According to Boltzmann equation in PET-MAD, on a structure that the potential relaxed and DFT didn't, BiVO4 in Pbcn (temperature: 300) has an off-diagonal fraction κOD/κL at room temperature (phonon Boltzmann transport, MLFF) of 37.12 %, a proportion of heat-carrying phonon scattering due to 4-phonon interactions at room temperature (Peierls-Boltzmann equation, machine-learning force field) of 16.4 %, a phonon MFP at 50% of cumulative κL at room temperature from the Boltzmann transport equation with an MLIP of 1.6 nm, a lattice thermal conductivity κa at room temperature (Boltzmann transport, ML potential) of 1.73 W/(m K), a lattice thermal conductivity κb at room temperature from BTE calculations with an ML potential of 1.59 W/(m K) and a lattice thermal conductivity along [001] at room temperature obtained by solving the BTE with MLIP force constants of 0.89 W/(m K). As measured, BiVO4 (C2/c) has a thermal conductivity of 1.74 W/(m K) (polycrystal, 96% dense, 295 K, laser flash diffusivity with DSC heat capacity).
According to Boltzmann equation in PET-MAD, on a structure that the potential relaxed and DFT didn't, Al6Ba4O12Te in I-43m (temperature: 300) has an off-diagonal fraction κOD/κL at room temperature (phonon Boltzmann transport, MLFF) of 13.00 %, a proportion of heat-carrying phonon scattering due to 4-phonon interactions at room temperature (Peierls-Boltzmann equation, machine-learning force field) of 5.0 %, a phonon MFP at 50% of cumulative κL at room temperature from the Boltzmann transport equation with an MLIP of 11.1 nm, a lattice thermal conductivity κa at room temperature (Boltzmann transport, ML potential) of 3.41 W/(m K), a lattice thermal conductivity κb at room temperature from BTE calculations with an ML potential of 3.41 W/(m K) and a lattice thermal conductivity along [001] at room temperature obtained by solving the BTE with MLIP force constants of 3.41 W/(m K).
At the Boltzmann equation in PET-MAD, on a structure that the potential relaxed and DFT didn't level, MgO3Pt in R3c (temperature: 300) shows an off-diagonal fraction κOD/κL at room temperature (phonon Boltzmann transport, MLFF) of 0.64 %, a proportion of heat-carrying phonon scattering due to 4-phonon interactions at room temperature (Peierls-Boltzmann equation, machine-learning force field) of 3.4 %, a phonon MFP at 50% of cumulative κL at room temperature from the Boltzmann transport equation with an MLIP of 149.0 nm, a lattice thermal conductivity κa at room temperature (Boltzmann transport, ML potential) of 37.49 W/(m K), a lattice thermal conductivity κb at room temperature from BTE calculations with an ML potential of 37.49 W/(m K) and a lattice thermal conductivity along [001] at room temperature obtained by solving the BTE with MLIP force constants of 45.05 W/(m K).
At the Boltzmann equation in PET-MAD, on a structure that the potential relaxed and DFT didn't level, yttrium scandate (YScO3) in P63cm (temperature: 300) shows an off-diagonal fraction κOD/κL at room temperature (phonon Boltzmann transport, MLFF) of 6.44 %, a proportion of heat-carrying phonon scattering due to 4-phonon interactions at room temperature (Peierls-Boltzmann equation, machine-learning force field) of 5.3 %, a phonon MFP at 50% of cumulative κL at room temperature from the Boltzmann transport equation with an MLIP of 59.1 nm, a lattice thermal conductivity κa at room temperature (Boltzmann transport, ML potential) of 10.59 W/(m K), a lattice thermal conductivity κb at room temperature from BTE calculations with an ML potential of 10.59 W/(m K) and a lattice thermal conductivity along [001] at room temperature obtained by solving the BTE with MLIP force constants of 10.47 W/(m K). In the lab, YScO3 (cubic sesquioxide, Ia-3) shows a thermal conductivity of 4.1 W/(m K) (single crystal, undoped).
According to Boltzmann equation in PET-OMat, on a structure that the potential relaxed and DFT didn't, BiFeGe2O7 in P21/c (temperature: 300) has an off-diagonal fraction κOD/κL at room temperature (phonon Boltzmann transport, MLFF) of 20.43 %, a proportion of heat-carrying phonon scattering due to 4-phonon interactions at room temperature (Peierls-Boltzmann equation, machine-learning force field) of 8.6 %, a phonon MFP at 50% of cumulative κL at room temperature from the Boltzmann transport equation with an MLIP of 22.1 nm, a lattice thermal conductivity κa at room temperature (Boltzmann transport, ML potential) of 1.29 W/(m K), a lattice thermal conductivity κb at room temperature from BTE calculations with an ML potential of 2.69 W/(m K) and a lattice thermal conductivity along [001] at room temperature obtained by solving the BTE with MLIP force constants of 1.98 W/(m K).
According to Boltzmann equation in PET-MAD, on a structure that the potential relaxed and DFT didn't, CdIn2P4Sn in I-4 (temperature: 300) has an off-diagonal fraction κOD/κL at room temperature (phonon Boltzmann transport, MLFF) of 0.37 %, a proportion of heat-carrying phonon scattering due to 4-phonon interactions at room temperature (Peierls-Boltzmann equation, machine-learning force field) of 18.7 %, a phonon MFP at 50% of cumulative κL at room temperature from the Boltzmann transport equation with an MLIP of 448.4 nm, a lattice thermal conductivity κa at room temperature (Boltzmann transport, ML potential) of 26.39 W/(m K), a lattice thermal conductivity κb at room temperature from BTE calculations with an ML potential of 26.39 W/(m K) and a lattice thermal conductivity along [001] at room temperature obtained by solving the BTE with MLIP force constants of 25.00 W/(m K).
According to Boltzmann equation in PET-MAD, on a structure that the potential relaxed and DFT didn't, La2O6W in C2/c (temperature: 300) has an off-diagonal fraction κOD/κL at room temperature (phonon Boltzmann transport, MLFF) of 21.87 %, a proportion of heat-carrying phonon scattering due to 4-phonon interactions at room temperature (Peierls-Boltzmann equation, machine-learning force field) of 3.2 %, a phonon MFP at 50% of cumulative κL at room temperature from the Boltzmann transport equation with an MLIP of 15.7 nm, a lattice thermal conductivity κa at room temperature (Boltzmann transport, ML potential) of 2.06 W/(m K), a lattice thermal conductivity κb at room temperature from BTE calculations with an ML potential of 1.90 W/(m K) and a lattice thermal conductivity along [001] at room temperature obtained by solving the BTE with MLIP force constants of 2.40 W/(m K).
At the Boltzmann equation in PET-MAD, on a structure that the potential relaxed and DFT didn't level, K2ZnV2O7 in P-421m (temperature: 300) shows an off-diagonal fraction κOD/κL at room temperature (phonon Boltzmann transport, MLFF) of 42.61 %, a proportion of heat-carrying phonon scattering due to 4-phonon interactions at room temperature (Peierls-Boltzmann equation, machine-learning force field) of 18.0 %, a phonon MFP at 50% of cumulative κL at room temperature from the Boltzmann transport equation with an MLIP of 4.4 nm, a lattice thermal conductivity κa at room temperature (Boltzmann transport, ML potential) of 1.01 W/(m K), a lattice thermal conductivity κb at room temperature from BTE calculations with an ML potential of 1.01 W/(m K) and a lattice thermal conductivity along [001] at room temperature obtained by solving the BTE with MLIP force constants of 0.57 W/(m K).
According to Boltzmann equation in PET-MAD, on a structure that the potential relaxed and DFT didn't, AgLaTe2 in P21/c (temperature: 300) has an off-diagonal fraction κOD/κL at room temperature (phonon Boltzmann transport, MLFF) of 16.02 %, a proportion of heat-carrying phonon scattering due to 4-phonon interactions at room temperature (Peierls-Boltzmann equation, machine-learning force field) of 8.4 %, a phonon MFP at 50% of cumulative κL at room temperature from the Boltzmann transport equation with an MLIP of 24.7 nm, a lattice thermal conductivity κa at room temperature (Boltzmann transport, ML potential) of 0.86 W/(m K), a lattice thermal conductivity κb at room temperature from BTE calculations with an ML potential of 1.14 W/(m K) and a lattice thermal conductivity along [001] at room temperature obtained by solving the BTE with MLIP force constants of 1.12 W/(m K).
According to Boltzmann equation in PET-MAD, on a structure that the potential relaxed and DFT didn't, AlF6LiMg in P312 (temperature: 300) has an off-diagonal fraction κOD/κL at room temperature (phonon Boltzmann transport, MLFF) of 13.00 %, a proportion of heat-carrying phonon scattering due to 4-phonon interactions at room temperature (Peierls-Boltzmann equation, machine-learning force field) of 16.0 %, a phonon MFP at 50% of cumulative κL at room temperature from the Boltzmann transport equation with an MLIP of 6.9 nm, a lattice thermal conductivity κa at room temperature (Boltzmann transport, ML potential) of 4.93 W/(m K), a lattice thermal conductivity κb at room temperature from BTE calculations with an ML potential of 4.93 W/(m K) and a lattice thermal conductivity along [001] at room temperature obtained by solving the BTE with MLIP force constants of 2.34 W/(m K).
According to Boltzmann equation in PET-MAD, on a structure that the potential relaxed and DFT didn't, ordered Mg0.5Zn0.5S in P3m1 (temperature: 300) has an off-diagonal fraction κOD/κL at room temperature (phonon Boltzmann transport, MLFF) of 0.36 %, a proportion of heat-carrying phonon scattering due to 4-phonon interactions at room temperature (Peierls-Boltzmann equation, machine-learning force field) of 9.9 %, a phonon MFP at 50% of cumulative κL at room temperature from the Boltzmann transport equation with an MLIP of 125.6 nm, a lattice thermal conductivity κa at room temperature (Boltzmann transport, ML potential) of 19.01 W/(m K), a lattice thermal conductivity κb at room temperature from BTE calculations with an ML potential of 19.01 W/(m K) and a lattice thermal conductivity along [001] at room temperature obtained by solving the BTE with MLIP force constants of 15.73 W/(m K).
At the Boltzmann equation in PET-MAD, on a structure that the potential relaxed and DFT didn't level, CdGeIn2P4 in I-4 (temperature: 300) shows an off-diagonal fraction κOD/κL at room temperature (phonon Boltzmann transport, MLFF) of 0.23 %, a proportion of heat-carrying phonon scattering due to 4-phonon interactions at room temperature (Peierls-Boltzmann equation, machine-learning force field) of 15.1 %, a phonon MFP at 50% of cumulative κL at room temperature from the Boltzmann transport equation with an MLIP of 361.9 nm, a lattice thermal conductivity κa at room temperature (Boltzmann transport, ML potential) of 20.22 W/(m K), a lattice thermal conductivity κb at room temperature from BTE calculations with an ML potential of 20.22 W/(m K) and a lattice thermal conductivity along [001] at room temperature obtained by solving the BTE with MLIP force constants of 17.48 W/(m K).
According to Boltzmann equation in PET-MAD, on a structure that the potential relaxed and DFT didn't, AuCa2P in P21/m (temperature: 300) has an off-diagonal fraction κOD/κL at room temperature (phonon Boltzmann transport, MLFF) of 7.40 %, a proportion of heat-carrying phonon scattering due to 4-phonon interactions at room temperature (Peierls-Boltzmann equation, machine-learning force field) of 9.5 %, a phonon MFP at 50% of cumulative κL at room temperature from the Boltzmann transport equation with an MLIP of 35.1 nm, a lattice thermal conductivity κa at room temperature (Boltzmann transport, ML potential) of 2.27 W/(m K), a lattice thermal conductivity κb at room temperature from BTE calculations with an ML potential of 2.30 W/(m K) and a lattice thermal conductivity along [001] at room temperature obtained by solving the BTE with MLIP force constants of 2.16 W/(m K).
According to Boltzmann equation in PET-MAD, on a structure that the potential relaxed and DFT didn't, Be3PdTe4 in P-4m2 (temperature: 300) has an off-diagonal fraction κOD/κL at room temperature (phonon Boltzmann transport, MLFF) of 0.56 %, a proportion of heat-carrying phonon scattering due to 4-phonon interactions at room temperature (Peierls-Boltzmann equation, machine-learning force field) of 8.3 %, a phonon MFP at 50% of cumulative κL at room temperature from the Boltzmann transport equation with an MLIP of 67.5 nm, a lattice thermal conductivity κa at room temperature (Boltzmann transport, ML potential) of 22.15 W/(m K), a lattice thermal conductivity κb at room temperature from BTE calculations with an ML potential of 22.15 W/(m K) and a lattice thermal conductivity along [001] at room temperature obtained by solving the BTE with MLIP force constants of 5.71 W/(m K).
At the Boltzmann equation in PET-MAD, on a structure that the potential relaxed and DFT didn't level, AuCaO6PtRh in P2/m (temperature: 300) shows an off-diagonal fraction κOD/κL at room temperature (phonon Boltzmann transport, MLFF) of 0.42 %, a proportion of heat-carrying phonon scattering due to 4-phonon interactions at room temperature (Peierls-Boltzmann equation, machine-learning force field) of 3.6 %, a phonon MFP at 50% of cumulative κL at room temperature from the Boltzmann transport equation with an MLIP of 135.6 nm, a lattice thermal conductivity κa at room temperature (Boltzmann transport, ML potential) of 31.65 W/(m K), a lattice thermal conductivity κb at room temperature from BTE calculations with an ML potential of 41.18 W/(m K) and a lattice thermal conductivity along [001] at room temperature obtained by solving the BTE with MLIP force constants of 31.67 W/(m K).
At the Boltzmann equation in PET-MAD, on a structure that the potential relaxed and DFT didn't level, ZIS (ZnIn2S4) in Fd-3m (temperature: 300) shows an off-diagonal fraction κOD/κL at room temperature (phonon Boltzmann transport, MLFF) of 5.00 %, a proportion of heat-carrying phonon scattering due to 4-phonon interactions at room temperature (Peierls-Boltzmann equation, machine-learning force field) of 8.0 %, a phonon MFP at 50% of cumulative κL at room temperature from the Boltzmann transport equation with an MLIP of 121.8 nm, a lattice thermal conductivity κa at room temperature (Boltzmann transport, ML potential) of 6.69 W/(m K), a lattice thermal conductivity κb at room temperature from BTE calculations with an ML potential of 6.69 W/(m K) and a lattice thermal conductivity along [001] at room temperature obtained by solving the BTE with MLIP force constants of 6.69 W/(m K).
At the Boltzmann equation in PET-MAD, on a structure that the potential relaxed and DFT didn't level, Y2W3O12 in C2/c (temperature: 300) shows an off-diagonal fraction κOD/κL at room temperature (phonon Boltzmann transport, MLFF) of 31.00 %, a proportion of heat-carrying phonon scattering due to 4-phonon interactions at room temperature (Peierls-Boltzmann equation, machine-learning force field) of 6.0 %, a phonon MFP at 50% of cumulative κL at room temperature from the Boltzmann transport equation with an MLIP of 6.7 nm, a lattice thermal conductivity κa at room temperature (Boltzmann transport, ML potential) of 1.55 W/(m K), a lattice thermal conductivity κb at room temperature from BTE calculations with an ML potential of 1.43 W/(m K) and a lattice thermal conductivity along [001] at room temperature obtained by solving the BTE with MLIP force constants of 1.53 W/(m K).
According to Boltzmann equation in PET-MAD, on a structure that the potential relaxed and DFT didn't, K3LiNa2P18 in P1 (temperature: 300) has an off-diagonal fraction κOD/κL at room temperature (phonon Boltzmann transport, MLFF) of 56.04 %, a proportion of heat-carrying phonon scattering due to 4-phonon interactions at room temperature (Peierls-Boltzmann equation, machine-learning force field) of 22.5 %, a phonon MFP at 50% of cumulative κL at room temperature from the Boltzmann transport equation with an MLIP of 4.9 nm, a lattice thermal conductivity κa at room temperature (Boltzmann transport, ML potential) of 0.25 W/(m K), a lattice thermal conductivity κb at room temperature from BTE calculations with an ML potential of 0.31 W/(m K) and a lattice thermal conductivity along [001] at room temperature obtained by solving the BTE with MLIP force constants of 0.29 W/(m K).
According to Boltzmann equation in PET-MAD, on a structure that the potential relaxed and DFT didn't, S2TeY2 in P-3m1 (temperature: 300) has an off-diagonal fraction κOD/κL at room temperature (phonon Boltzmann transport, MLFF) of 3.30 %, a proportion of heat-carrying phonon scattering due to 4-phonon interactions at room temperature (Peierls-Boltzmann equation, machine-learning force field) of 9.1 %, a phonon MFP at 50% of cumulative κL at room temperature from the Boltzmann transport equation with an MLIP of 17.1 nm, a lattice thermal conductivity κa at room temperature (Boltzmann transport, ML potential) of 2.87 W/(m K), a lattice thermal conductivity κb at room temperature from BTE calculations with an ML potential of 2.87 W/(m K) and a lattice thermal conductivity along [001] at room temperature obtained by solving the BTE with MLIP force constants of 3.07 W/(m K).
According to Boltzmann equation in PET-OMat, on a structure that the potential relaxed and DFT didn't, Au2NiO4 in R-3m (temperature: 300, grain: 50) has an off-diagonal fraction κOD/κL at room temperature (phonon Boltzmann transport, MLFF) of 7.20 %, a proportion of heat-carrying phonon scattering due to 4-phonon interactions at room temperature (Peierls-Boltzmann equation, machine-learning force field) of 20.2 %, a phonon MFP at 50% of cumulative κL at room temperature from the Boltzmann transport equation with an MLIP of 18.7 nm, a lattice thermal conductivity κa at room temperature (Boltzmann transport, ML potential) of 4.36 W/(m K), a lattice thermal conductivity κb at room temperature from BTE calculations with an ML potential of 4.36 W/(m K) and a lattice thermal conductivity along [001] at room temperature obtained by solving the BTE with MLIP force constants of 1.89 W/(m K).
At the Boltzmann equation in PET-MAD, on a structure that the potential relaxed and DFT didn't level, Ga4Ge19K4 in P-43n (temperature: 300) shows an off-diagonal fraction κOD/κL at room temperature (phonon Boltzmann transport, MLFF) of 9.65 %, a proportion of heat-carrying phonon scattering due to 4-phonon interactions at room temperature (Peierls-Boltzmann equation, machine-learning force field) of 10.5 %, a phonon MFP at 50% of cumulative κL at room temperature from the Boltzmann transport equation with an MLIP of 94.9 nm, a lattice thermal conductivity κa at room temperature (Boltzmann transport, ML potential) of 3.00 W/(m K), a lattice thermal conductivity κb at room temperature from BTE calculations with an ML potential of 3.00 W/(m K) and a lattice thermal conductivity along [001] at room temperature obtained by solving the BTE with MLIP force constants of 3.00 W/(m K).
At the Boltzmann equation in PET-MAD, on a structure that the potential relaxed and DFT didn't level, Au2GeS4Zn in P-4 (temperature: 300) shows an off-diagonal fraction κOD/κL at room temperature (phonon Boltzmann transport, MLFF) of 2.64 %, a proportion of heat-carrying phonon scattering due to 4-phonon interactions at room temperature (Peierls-Boltzmann equation, machine-learning force field) of 10.9 %, a phonon MFP at 50% of cumulative κL at room temperature from the Boltzmann transport equation with an MLIP of 17.8 nm, a lattice thermal conductivity κa at room temperature (Boltzmann transport, ML potential) of 1.72 W/(m K), a lattice thermal conductivity κb at room temperature from BTE calculations with an ML potential of 1.72 W/(m K) and a lattice thermal conductivity along [001] at room temperature obtained by solving the BTE with MLIP force constants of 4.05 W/(m K).
At the Boltzmann equation in PET-MAD, on a structure that the potential relaxed and DFT didn't level, HgP2 in Pna21 (temperature: 300) shows an off-diagonal fraction κOD/κL at room temperature (phonon Boltzmann transport, MLFF) of 5.13 %, a proportion of heat-carrying phonon scattering due to 4-phonon interactions at room temperature (Peierls-Boltzmann equation, machine-learning force field) of 13.8 %, a phonon MFP at 50% of cumulative κL at room temperature from the Boltzmann transport equation with an MLIP of 42.6 nm, a lattice thermal conductivity κa at room temperature (Boltzmann transport, ML potential) of 1.24 W/(m K), a lattice thermal conductivity κb at room temperature from BTE calculations with an ML potential of 1.09 W/(m K) and a lattice thermal conductivity along [001] at room temperature obtained by solving the BTE with MLIP force constants of 1.56 W/(m K).
At the Boltzmann equation in PET-MAD, on a structure that the potential relaxed and DFT didn't level, La3Sc2Ga3O12 in Ia-3d (temperature: 300) shows an off-diagonal fraction κOD/κL at room temperature (phonon Boltzmann transport, MLFF) of 11.39 %, a proportion of heat-carrying phonon scattering due to 4-phonon interactions at room temperature (Peierls-Boltzmann equation, machine-learning force field) of 1.9 %, a phonon MFP at 50% of cumulative κL at room temperature from the Boltzmann transport equation with an MLIP of 118.7 nm, a lattice thermal conductivity κa at room temperature (Boltzmann transport, ML potential) of 6.72 W/(m K), a lattice thermal conductivity κb at room temperature from BTE calculations with an ML potential of 6.72 W/(m K) and a lattice thermal conductivity along [001] at room temperature obtained by solving the BTE with MLIP force constants of 6.72 W/(m K).